First-principles data

| Formula | Space group | Theory | Result | experiment |
|---|---|---|---|---|
| RbYMnF6 | F-43m, No. 216 | r2SCAN+U | magnetic moment per atom 0.00 μ_B/atom | - |
| α-chromium(IV) fluoride | - | DFT-r2SCAN | cell volume per atom 12.8 A^3/atom | CrF4 (C2/c): volume 12.42 Å³/atom (diffraction) |
| NaBiMn2O6 | R3, No. 146 | r2SCAN+rVV10 | magnetic moment per atom 0.00 μ_B/atom | - |
| Cr3F7 | C2/m, No. 12 | r2SCAN+U | formation enthalpy -2.81 eV atom⁻¹ | - |